DFT results

At the PBE+U level, Cs2Fe2As2O9 (P-1) shows an a of 5.249 Å, a lattice parameter b of 7.527 Å and a length of lattice vector c of 8.455 Å.

According to DFT-PBEsol, orthorhombic Pd3Cu (Cmmm, No. 65) (-0.8% (001) biaxial strain) has an a of 5.324 Å, a lattice parameter b of 7.603 Å, a length of lattice vector c of 2.727 Å, a volumetric mass density of 11.51 g/cm³, a mean nearest-neighbor separation of 2.662 Å and a shortest bond length from Cu to its first coordination sphere of 2.662 Å.

According to DFT-PBE, hexagonal Er2CoGa3 (P63/mmc, No. 194) has an a of 8.704 Å and a length of lattice vector c of 6.934 Å.

At the DFT-PBEsol level, Pt2Mo-type VNi2 (Immm, No. 71) (+4.5% [100] uniaxial strain) shows an a of 2.610 Å, a lattice parameter b of 3.390 Å, a length of lattice vector c of 7.540 Å, a volumetric mass density of 8.382 g/cm³, a mean nearest-neighbor separation of 2.481 Å and a shortest bond length from V to its first coordination sphere of 2.481 Å. In the lab, VNi2 (Immm) shows a = 2.559, b = 3.549, c = 7.641 Å (diffraction, on the paper's own axes).

According to DFT (r2SCAN), monoclinic HfTaNb2N4 (P2/m, No. 10) (pressure: 2.5 GPa) has an a of 5.411 Å, a lattice parameter b of 3.130 Å, a length of lattice vector c of 5.427 Å, a volumetric mass density of 11.52 g/cm³, a mean nearest-neighbor separation of 2.194 Å and a shortest bond length from Hf to its first coordination sphere of 2.190 Å.

According to DFT-PBE, HfTiO4 (Pmmn) (at 5 GPa) has an a of 3.458 Å, a lattice parameter b of 3.499 Å, a length of lattice vector c of 10.29 Å, a volumetric mass density of 7.743 g/cm³ and a mean nearest-neighbor separation of 1.980 Å. Measurements on HfTiO4 (Pbcn) at ambient pressure find a density of 7.21 g/cm³.

According to DFT-PBEsol, rhombohedral ordered AlP0.5Sb0.5 (R3m, No. 160) (+0.8% (0001) biaxial strain) has an a of 4.139 Å, a length of lattice vector c of 20.15 Å, a volumetric mass density of 3.443 g/cm³, a mean nearest-neighbor separation of 2.456 Å, a shortest bond length from P to its first coordination sphere of 2.373 Å and a d_max from P to its first coordination shell of 2.480 Å.

At the DFT (r2SCAN) level, orthorhombic TaNbCN (Pmm2, No. 25) (+3% [010] uniaxial strain) shows an a of 2.856 Å, a lattice parameter b of 3.097 Å, a length of lattice vector c of 5.131 Å, a volumetric mass density of 10.97 g/cm³, a mean nearest-neighbor separation of 2.237 Å and a shortest bond length from Nb to its first coordination sphere of 2.233 Å.

At the DFT-PBE level, tetragonal KBiZr2O6 (P4/mmm, No. 123) shows an a of 4.156 Å, a length of lattice vector c of 8.327 Å, a volumetric mass density of 6.079 g/cm³ and a mean nearest-neighbor separation of 2.240 Å.

According to DFT (LDA), rhombohedral Sc3GaO6 (R3, No. 146) (+1.2% [1-100] uniaxial strain) has an a of 5.240 Å, a length of lattice vector c of 13.80 Å, a volumetric mass density of 4.604 g/cm³, a mean nearest-neighbor separation of 1.994 Å, a shortest bond length from Sc to its first coordination sphere of 2.017 Å and a d_max from Sc to its first coordination shell of 2.184 Å.

At the DFT-PBEsol level, tetragonal Sr2NbZrO6 (P4/mmm, No. 123) shows an a of 4.066 Å, a length of lattice vector c of 8.150 Å, a volumetric mass density of 5.612 g/cm³, a mean nearest-neighbor separation of 2.189 Å, a shortest bond length from O to its first coordination sphere of 1.996 Å and a d_max from O to its first coordination shell of 2.079 Å.

According to DFT-PBE, orthorhombic GeSi2O6 (C222, No. 21) (pressure: 6 GPa) has an a of 5.123 Å, a lattice parameter b of 8.864 Å, a length of lattice vector c of 5.690 Å, a volumetric mass density of 2.889 g/cm³, a mean nearest-neighbor separation of 1.632 Å and a shortest bond length from Si to its first coordination sphere of 1.612 Å.

According to DFT-PBEsol, orthorhombic BaSrZr2O6 (Pmm2, No. 25) (remark: doubtful: the cell's symmetry or starting geometry may have kept it from a lower structure) has an a of 4.150 Å, a lattice parameter b of 8.294 Å, a length of lattice vector c of 4.163 Å, a volumetric mass density of 5.833 g/cm³ and a mean nearest-neighbor separation of 2.211 Å.

According to DFT-PBE, monoclinic Ti3VO8 (Cm, No. 8) (-0.5% (001) biaxial strain) has an a of 10.36 Å, a lattice parameter b of 3.799 Å, a length of lattice vector c of 7.549 Å, a volumetric mass density of 3.874 g/cm³, a mean nearest-neighbor separation of 1.888 Å and a shortest bond length from Ti to its first coordination sphere of 1.858 Å.

According to r2SCAN+D3(BJ), tetragonal Sn2ZnO3 (P4/nmm, No. 129) (pressure: 0.5 GPa) has an a of 3.856 Å, a length of lattice vector c of 13.36 Å, a volumetric mass density of 5.862 g/cm³, a mean nearest-neighbor separation of 2.148 Å, a shortest bond length from Zn to its first coordination sphere of 1.980 Å and a d_max from Zn to its first coordination shell of 1.980 Å.

At the DFT (r2SCAN) level, tetragonal ordered Hg0.5Zn0.5Al3 (P4/mmm, No. 123) (-2.4% (110) biaxial strain) shows an a of 4.061 Å, a length of lattice vector c of 7.913 Å, a volumetric mass density of 5.451 g/cm³, a mean nearest-neighbor separation of 2.778 Å, a shortest bond length from Zn to its first coordination sphere of 2.771 Å and a d_max from Zn to its first coordination shell of 2.941 Å.